Simulation summary

Compound  Symmetry  System  Functional  Remark  Result  measured
LaZrPd6  P4/mmm, #123  -  WC  doubtful: it includes the strain energy of another functional's geometry  formation energy from the elements -0.81 eV/atom  -
LaPdZn  Pnma, #62  -1% uniaxial strain along [001]  DFT-r2SCAN  -  volume per atom 21.5 A^3/atom  -
ScSb5Te9  P3m1, #156  -  DFT (LDA)  doubtful: the gap is so narrow that the bands may be inverted  hole effective mass m_h* harmonically averaged over directions 0.222 m_0  -
RbNaBa2P2  P-4m2, #115  -  DFT-PBEsol  -  formation energy from the elements -0.68 eV/atom  -
brownmillerite barium indium oxide  -  -1% uniaxial strain along [010]  DFT-HSE06  -  calculated electronic band gap 2.18 eV  Ba2In2O5 (Ima2): optical gap = 2.94 eV (at an unstated temperature, by diffuse reflectance spectroscopy, on a polycrystal)
La2AgAuIn4  Amm2, #38  -  DFT-PBEsol  -  volume per atom 24.0 A^3/atom  -
Co3Ni  R-3m  -  MEAM (force field)  -  bulk modulus K 204 GPa  -
Mn23B6  Fm-3m, #225  at 1.5 GPa  DFT-PBEsol  doubtful  volume per atom 9.5 A^3/atom  -
In3GaAl4SbAs7  Pm, #6  +2.4% biaxial strain in the (100) plane  r²SCAN0  -  calculated E_g^dir 1.619 eV  -
Mn5Fe  Cmmm, #65  -  PBEsol+DMFT  -  calculated electronic band gap 0.00 eV  -
Rh5Cu3  Cmmm, #65  -  DFT-r2SCAN  -  Debye temperature Θ_D from the average sound velocity 395.8 K  -
Mn4FePtPd4  P4mm, #99  -  HISS  not the ground state  total magnetic moment per atom 2.26 μB per atom  -
Hf3ZrRu4  C2/m, #12  -  DFT-r2SCAN  -  volume per atom 17.0 A^3/atom  -
CO2  P42/mnm  started as P41212  MACE-MPA-0+D3(BJ) (machine-learned potential)  doubtful: it relaxed to a cell whose proportions differ from the given one's by over 8%  volume per atom 17.1 A^3/atom  CO2 (Pa-3): volume = 14.82 Å³/atom (150 K, diffraction)
hafnium mononitride  F-43m, #216  -  GW (G0W0 from PBE)  -  DOS near E_F (about ±0.2 eV) 0.304 states/eV per atom  -
BaMnAs  P4/nmm, #129  -  SevenNet-0 (machine-learned potential)  doubtful: it relaxed to a cell whose proportions differ from the given one's by over 8%  frequency of the lowest Γ-point optical mode (negative values denote imaginary frequencies) 38.92 cm-1  -
Zn2TiSe4  I-42m, #121  -  SevenNet-0 (machine-learned potential)  -  frequency of the lowest Γ-point optical mode (negative values denote imaginary frequencies) 52.86 cm-1  -
Ag2PuCl6  C2/m, #12  -  v2-sregTM  -  total magnetic moment per atom 0.44 μB per atom  -
YInCl6  C2, #5  -  HLE17  -  median optical transition energy 9.546 eV  -
Eu2H3Cl  P-3m1, #164  -  PBEsol+SOC  -  total magnetic moment per atom 2.32 μB per atom  -
Ag2InH5  Cmcm, #63  -  DFT-r2SCAN  -  DOS near E_F (about ±0.4 eV) 0.094 states/eV per atom  -
Zr5TaSi4  P4/m, #83  -1.2% biaxial strain in the (001) plane  DFT-r2SCAN  -  calculated electronic band gap 0.00 eV  -
cobalt(II) niobate  P4_2/mnm, #136  -  DFT-PBEsol  -  maximum site-projected spin moment 2.500 Bohr magnetons  -
C4N5Se3  P-1, #2  at 4.5 GPa  r²SCAN+D3(BJ)  -  volume per atom 12.5 A^3/atom  -